AsS₂ (space group C2/m), -1% uniaxial strain parallel to [010] by HSE06+D3 → volume 23.3 Å³ per atom
Sc4RuAg3 (space group P4/mmm) by r2SCAN → volume 19.0 Å³ per atom
Zr-Co-Ni compound ZrCoNi₆ (space group P4/mmm) by r2SCAN+rVV10 → volume 11.7 Å³ per atom
cinnabar CdTe (space group P3₁21) by rMS-RPBEl → volume 31.8 Å³ per atom [lab value: CdTe (F-43m): volume = 34.01 Å³/atom (diffraction)]